| compound | space group | system | theory | remark | result | experimental value |
|---|---|---|---|---|---|---|
| In4Ga4S3Se5 | P3m1 | - | PET-OMat-S+D3(BJ) (machine-learned potential) | - | heat of formation -0.54 eV atom⁻¹ | - |
| LiPSe2 | Cc, #9 | +2.4% isotropic strain within the (100) plane | GGA-PBE | - | unit-cell parameter a 12.27 Å; cell length b 5.703 Å; lattice constant c 5.667 Å; ρ 3.552 g cm⁻³; mean NN distance 2.409 Å; shortest P nearest-neighbour distance 2.236 Å | - |
| Li2MnO2F | Cc, #9 | - | GGA-PBEsol | - | unit-cell parameter a 5.062 Å; cell length b 8.741 Å; lattice constant c 5.053 Å; ρ 3.799 g cm⁻³; mean NN distance 1.938 Å; interaxial angle β in the conventional cell 110.5 ° | - |
| Ag2CuSn | Pmm2 | +0.8% biaxial strain in the (001) plane | GGA-PBEsol | - | unit-cell parameter a 4.632 Å; cell length b 5.947 Å; lattice constant c 4.913 Å; ρ 9.768 g cm⁻³; mean NN distance 2.816 Å; shortest Sn nearest-neighbour distance 2.797 Å | - |
| SiO2 | I-42d, #122 | pressurized to 8 GPa | PBE+D3(BJ) | - | ρ 2.884 g cm⁻³; mean NN distance 1.622 Å; minimum distance from Si to any other atom 1.622 Å | SiO2 (amorphous, fused quartz) at ambient pressure: density = 2200 kg/m³, or 2.2 g/cm³ (298 K) |
| YLuAl2O6 | I-42m, #121 | - | DFT-LDA | - | CBM effective mass 0.66 m₀ | - |
| ZrTe | Fm-3m, #225 | - | GGA-PBE | - | density of states N(E) averaged over approximately EF ± 0.2 eV 0.949 states/eV per atom | - |
| RbAuSe | Cmcm, #63 | +0.8% isotropic strain within the (100) plane | GGA-PBEsol | - | unit-cell parameter a 6.758 Å; cell length b 8.425 Å; lattice constant c 6.846 Å; ρ 6.158 g cm⁻³; mean NN distance 2.758 Å; shortest Se nearest-neighbour distance 2.424 Å | RbAuSe (Cmcm): a = 6.782, b = 8.332, c = 6.744 Å (diffraction, on the paper's own axes) |
| Hf3Si2 | P4/mbm | - | GGA-PBE | - | density of states N(E) averaged over approximately EF ± 0.2 eV 0.687 states/eV per atom | - |
| LiAlO2 | Cmmm, #65 | - | PBEsol+D3(BJ) | - | calculated Eg (direct) 4.077 eV | - |
| ordered SrHf0.5Zr0.5O3 | P4/mmm, #123 | - | r2SCAN meta-GGA | doubtful: it includes the strain energy of another functional's geometry | heat of formation -3.66 eV atom⁻¹ | - |
| WSTe | P-6m2, #187 | -2.4% isotropic strain within the (0001) plane | PBE+D3(BJ) | - | unit-cell parameter a 3.232 Å; lattice constant c 13.09 Å; ρ 9.637 g cm⁻³; mean NN distance 2.559 Å; shortest Te nearest-neighbour distance 2.693 Å; longest Te–X distance (X = first-shell neighbor) 2.693 Å | - |
| BaSrZr2S6 | P-6m2 | at 2 GPa | r2SCAN meta-GGA | - | calculated band gap 0.00 eV | - |
| ordered Hf0.25Zr0.75O2 | Pmm2, #25 | -2% isotropic strain within the (100) plane | GGA-PBEsol | - | longest Zr–X distance (X = first-shell neighbor) 2.100 Å; out-of-plane strain normal to (100) 1.620 % | - |
| rocksalt CdS | Fm-3m, #225 | - | SevenNet-0 (machine-learned potential) | - | atomic volume 20.9 Å³/atom | CdS (F-43m): volume = 24.81 Å³/atom (diffraction) |
| GaBPSb | R3m | - | rev-vdW-DF2 | - | density of states N(E) averaged over approximately EF ± 0.2 eV 0.352 states/eV per atom | - |
| GeSb2SeTe3 | - | sheet | PW91 | - | calculated Eg (direct) 0.518 eV | - |
| GaAl2P3 | Imm2 | - | GGA-PBE | - | ρ 2.870 g cm⁻³; mean NN distance 2.384 Å; unit-cell parameter a 3.896 Å; cell length b 11.69 Å; lattice constant c 5.505 Å; average P-site bond length (4 nearest neighbors) 2.385 Å | - |
| NaCl-type CdSe | - | - | DFT-LDA | - | bulk elastic modulus 80 GPa | bulk modulus = 74 GPa (6-coordinate, high-pressure phase) |
| ordered InTe0.5Se0.5 | Cm, #8 | -0.8% strain applied along the [100] axis | MACE-MPA-0+D3(BJ) (machine-learned potential) | - | strain energy 0.298 meV per atom; uniaxial stress σ (positive in tension) -0.363 GPa | - |
| InBCO | - | ultrathin sheet | r2SCAN meta-GGA | - | calculated Eg (direct) 1.068 eV | - |
| InLi7O4 | Pmmm, #47 | - | SevenNet-l3i5 (machine-learned potential) | without LO-TO splitting | highest optical phonon frequency at Γ 902 cm^-1 | - |
| rhombohedral CrBr3 | - | -1% isotropic strain within the (0001) plane | rev-vdW-DF2 | - | atomic volume 25.9 Å³/atom | unstrained CrBr3 (R-3): volume = 25.74 Å³/atom (diffraction) |
| ordered In0.6Al0.4P | I-4m2, #119 | - | LAK | - | CBM effective mass 0.22 m₀ | - |